Computed values

[WC] Ta2NbB6 (P6/mmm): density of states N(E) averaged over approximately E_F ± 0.2 eV = 0.320 states/eV per atom
[HSE06] orthorhombic PtRhMo2 (Pmmm) (remark: without LO-TO splitting): highest-frequency Γ mode without LO–TO splitting = 234 cm⁻¹
[mBEEF] TiMo2Al2 (P4/mbm): ΔE_f = -0.26 eV atom⁻¹
[SevenNet-0+D3(BJ) (machine-learned potential)] orthorhombic Ta2O5 (Pbam) (remark: doubtful: it relaxed to a cell whose proportions differ from the given one's by over 8%): volume per atom = 16.7 Å³ per atom [observed: Ta2O5 (Pmmm): volume = 12.73 Å³/atom (diffraction)]
[evGW0@r2SCAN] tetragonal HfAg2LiNaS4 (P-42m), +2% (001) biaxial strain, out-of-plane dimension fixed: theoretical direct band gap = 3.962 eV
[PET-OMat-S (machine-learned potential)] Cr5Pt (Cmmm): G_VRH = 85.22 GPa, polycrystalline Young's modulus (Hill) = 198.7 GPa, Poisson's ratio from the Hill-averaged bulk and shear moduli = 0.166, speed of sound (longitudinal, polycrystalline) = 4.666 km/s, polycrystalline transverse sound velocity = 2.954 km/s, elastic Debye temperature θ_D = 412.6 K
[HSE06+D3(BJ)] PtTe (R-3m), +1.2% uniaxial strain along [1-100]: density of states N(E) averaged over approximately E_F ± 0.2 eV = 0.369 states/eV per atom, average Fermi velocity = 10.10 10⁵ m/s, ΔE vs. the undeformed cell = 0.657 meV/atom, uniaxial stress (+ tensile, − compressive) = 0.878 GPa
[LAK] tetragonal SnCdN2 (I-42d) (remark: doubtful: the gap is so narrow that the bands may be crossed or inverted): theoretical energy gap = 0.13 eV